First-principles data

Q: What does r2SCAN+rVV10 give for orthorhombic ZnSe (Amm2, #38)?
A: The elastic shear modulus is 25 GPa and the elastic modulus is 65 GPa.
In experiments on ZnSe (F-43m), the shear modulus is 29.1 GPa and the Young's modulus is 70 GPa.

Q: What does anisotropic Eliashberg theory in r2SCAN give for orthorhombic ScMgB4 (Pmma, #51)?
A: The anisotropic Eliashberg Tc (r2SCAN) is 0.0 K.

Q: What does r2SCAN give for cubic Sr2HgGe (Fm-3m, #225)?
A: The cell volume per atom is 29.7 A^3/atom.

Q: What does r2SCAN give for Ag2MgSnO4 (C2/m)?
A: The formation enthalpy is -1.54 eV per atom.

Task: estimate the G0W0 from r2SCAN result for monoclinic B3O2F5 (P21, #4).
Answer: calculated G0W0+SOC direct band gap 13.56 eV and calculated direct QP gap minus fundamental QP gap (G_0W_0, SOC included) 0.03 eV

Q: What does r2SCANh give for MgWO4 (C2/m) (remark: without LO-TO splitting)?
A: The highest phonon wavenumber at q = 0 (without LO–TO splitting) is 990 1/cm.
Experimentally, MgWO4 (wolframite, P2/c) has a highest zone-centre phonon of 916.8 cm⁻¹ (single crystal, Raman scattering).

Task: estimate the r2SCAN result for wurtzite AlSb.
Answer: mass density 4.19 g/cm³, E_compound − E_competing phases 8 meV per atom and cohesive energy per atom 3.32 eV per atom
As measured, AlSb (cubic, F-43m) has a density of 4.26 g/cm³ (298 K). As measured, AlSb (zincblende, F-43m) has a cohesive energy of 694 kJ/mol (298 K, atomization enthalpy from thermochemical data).

Task: estimate the r2SCAN's bands fitted to HSE06's (with spin-orbit coupling) result for tetragonal ZnGaAlGeN4 (I-4, #82) (temperature: 600, bands: hse06, carriers: holes, doping: 21).
Answer: energy gap Eg of the band structure used, at the HSE06+SOC level 3.55 eV